1. In2 O4 Sr1 [Fd-3m]: HSE06 hybrid DFT theoretical E_gap 3.30 eV [experiment: In2 O4 Sr1 (orthorhombic, Pnma): band gap = 3.8 eV (powder, UV-vis diffuse reflectance)]